monoclinic SnSSe (space group Cm, monoclinic), atomically thin sheet, 1L; LAK; theoretical band gap: 1.49 eV; vs measured: SnSSe (alloy, P-3m1): band gap = 1.59 eV (nanostructure, diffuse reflectance)